Computed values

C6H2F4 [P2_1/c, No. 14], under 2 GPa pressure by r2SCAN+rVV10 → cell volume per atom 10 Å^3/atom [experiment: C6H2F4 (P21/c) at ambient pressure: volume 11.81 Å³/atom (173 K, diffraction)]
In2BSbAs2 [Imm2, No. 44], ε_[100] = -0.5%, uniaxial by LDA → calculated bandgap 0.0 eV
RuSrBa2S6 [I4/m, No. 87] by PBEsol → spin polarization near the Fermi level -21.12 %, largest atomic spin magnetic moment 0.253 μB
Sc2O3 [Pbca], +2.4% biaxial strain in the (100) plane by PBEsol → cell volume per atom 12 Å^3/atom [experiment: unstrained Sc2O3 (Ia-3): volume 11.96 Å³/atom (diffraction)]
Al6CuNi3 [P3m1, No. 156] by r²SCAN → electronic DOS in a window of about ±0.2 eV centered on the Fermi energy 0.223 states/eV per atom
CoRh8 [I4/mmm, No. 139] by r²SCAN (remark: doubtful: it includes the strain energy of another functional's geometry) → formation enthalpy 0.1 eV per atom
SnH3Cl [Cmc2_1, No. 36] by rVV10 → cell volume per atom 17 Å^3/atom
NiW3Mo2 [Amm2, No. 38], under 8 GPa pressure by SCAN+rVV10 → electronic DOS in a window of about ±0.2 eV centered on the Fermi energy 1.073 states/eV per atom
PuOI [P4/nmm, No. 129] by PBEsol+SOC → largest atomic spin magnetic moment 4.648 μB, magnitude of the largest atomic orbital magnetic moment 3.125 μB
Co2N [Pnnm, No. 58] by LDA → cell volume per atom 9 Å^3/atom [experiment: volume 9.52 Å³/atom (diffraction)]
Hf2FeSi2 [Immm, No. 71] by TM (remark: doubtful: it includes the strain energy of another functional's geometry) → formation enthalpy -0.9 eV per atom
Zn3Mg2SSe4 [R3m, No. 160] by HSE06 → calculated minimum vertical band gap 2.683 eV
CdMgSe2 [P4/mmm, No. 123] by HSE06 → calculated minimum vertical band gap 1.431 eV, modulus of rigidity (Hill average) 37.89 GPa, polycrystalline Young's modulus (Hill) 95.88 GPa, C11 118.7 GPa, C12 43.62 GPa, C13 41.83 GPa
HoNaO2 [R-3m, No. 166] by PBEsol+SOC → largest atomic spin magnetic moment 3.719 μB, magnitude of the largest atomic orbital magnetic moment 3.137 μB
Mn3V5 [P4/mmm, No. 123] by PET-OMat-S (machine-learned potential) → modulus of rigidity (Hill average) 97.48 GPa, polycrystalline Young's modulus (Hill) 254.0 GPa, C11 394.4 GPa, C12 126.1 GPa, C13 129.6 GPa, C33 374.6 GPa
CrW2TiN4 [P3m1, No. 156] by CHGNet 0.3.0 (machine-learned potential) → cell volume per atom 10 Å^3/atom
PdTeI2 [P2_1/m, No. 11], +0.75% [100]/[010] shear strain by PBEsol+DMFT → largest paramagnetic-state d-shell local moment at long times 0.000 μB, largest instantaneous d-shell moment m_inst 0.713 μB, quasi-particle mass in units of the bare band mass 1.012
ZnPt5Co4 [P4/mmm, No. 123] by HSE06 → electronic DOS in a window of about ±0.2 eV centered on the Fermi energy 0.367 states/eV per atom, spin polarization near the Fermi level -40.61 %, largest atomic spin magnetic moment 2.374 μB
HfSSe [P6_3mc, No. 186] by LDA → cell volume per atom 22 Å^3/atom
ZrTe5 [Cmcm], +1.5% uniaxial strain along [001] by PET-MAD-S 1.6+D3(BJ) (machine-learned potential) → strain-induced change in total energy 1.241 meV atom⁻¹, applied uniaxial stress (σ > 0 for tension) 0.781 GPa
Ag3Cu5 [P2/m] by MS2 → calculated bandgap 0.0 eV
CdPbSn2Te4 [Cmmm, No. 65] by PET-OMat-S (machine-learned potential) → cell volume per atom 32 Å^3/atom
Au2Sc3Mg [P4/mmm, No. 123] by TM → electronic DOS in a window of about ±0.2 eV centered on the Fermi energy 0.903 states/eV per atom
chalcopyrite GaAgTe2, under biaxial strain of +1% in the (001) plane by PBEsol → cell volume per atom 30 Å^3/atom [experiment: unstrained GaAgTe2 (I-42d): volume 29.51 Å³/atom (diffraction)]